- SrPtZn (P-6m2): r²SCAN lattice constant a 4.350 Å, lattice constant c 4.321 Å, density 8.163 g/cm³, mean distance to the nearest neighbour 2.779 Å
- AuAgPb4 (P4/mmm): PET-OMAD-S (machine-learned potential) volume 27.5 Å³/atom
- Cd5S2Se3 (R-3m): HSE calculated band gap 0.50 eV
- Nb2VRh (P4/mmm), +3% biaxial strain in the (001) plane: PET-OMAD-S (machine-learned potential) (remark: without LO-TO splitting) top optical phonon 261 cm-1
- Ca2SnF8 (C2/m), +0.75% shear strain between [010] and [001]: vdW-DF calculated band gap 3.73 eV
- ScAgNiSn (F-43m): r²SCAN density 7.999 g/cm³, mean distance to the nearest neighbour 2.813 Å, lattice constant a 6.497 Å, mean distance from the Ag site to its 8 nearest neighbours 2.813 Å
- plattnerite (PbO2), +0.5% biaxial strain in the (110) plane: PET-MAD-S 1.6+D3(BJ) (machine-learned potential) (remark: without LO-TO splitting) top optical phonon 640 cm-1; vs expt.: unstrained PbO2 (P42/mnm): highest zone-centre phonon 653 cm⁻¹ (Raman)
- RbTlSiSe3 (P1): r²SCAN static permittivity 11.3
- A15 Nb3Si (Pm-3n): HSE12s calculated band gap 0.00 eV; vs expt.: band gap 0 eV (a metal, no gap)
- Zr2Ti3Ir (R-3m): revTPSS density of states within about 0.2 eV of the Fermi level 1.119 states/eV per atom
- IrCu8 (I4/mmm), +1.5% uniaxial strain along [110], other dimensions held: r²SCAN lowest optical phonon at the zone centre (negative if imaginary) 120.6 cm⁻¹
- Li6AsBi (P-6m2): PET-OMat-S (machine-learned potential) (remark: without LO-TO splitting) top optical phonon 442 cm-1
- GaAl2N3 (I4/mmm), at 20 GPa: GGA-PBEsol volume 8.1 Å³/atom
- RbAu2PSe4 (I222): r2SCAN-L mean electron mass 0.90 m_e
- ZrPt2SSe5 (P3m1): GFN1-xTB (tight binding) (remark: doubtful: it relaxed to a cell whose proportions differ from the given one's by over 8%; without LO-TO splitting) top optical phonon 262 cm-1
- Mg2Zn2SnGeO8 (C2/m): HSE calculated band gap 4.06 eV
- Hf2WSe2Te4 (P3m1): rVV10 elastic constant C33 44.98 GPa, elastic constant C44 14.79 GPa, Poisson's ratio (Hill average) 0.228
- Ga2B2N2SbAs (Cm): GGA-PBEsol (remark: without LO-TO splitting) top optical phonon 850 cm-1
- Mg2CdZn2Te5 (R3m): MS0 hole mass (harmonic mean over directions) 0.341 m_e
- Sr2Sb2O2S3 (C2/m), +1.2% biaxial strain in the (001) plane: BEEF-vdW volume 23.2 Å³/atom
- GaTaO4 (Cmmm): PET-OMAD-S (machine-learned potential) bulk modulus 198 GPa
- InGa5N6 (P3m1): HSE energy of formation -0.40 eV/atom
- MoPd3 (R-3m): HSE (remark: without LO-TO splitting) top optical phonon 247 cm-1
- Hf3S5Te (P3m1): r2SCAN+rVV10 lowest optical phonon at the zone centre (negative if imaginary) 18.19 cm⁻¹